Computed values

| compound | space group | functional | cell volume per atom [Å3/atom] | measured |
|---|---|---|---|---|
| wolframite-type MnMoO4 | P2/c | MS-PBEl | 11.6 | MnMoO4 (C2/m): volume 14.23 Å³/atom (diffraction) |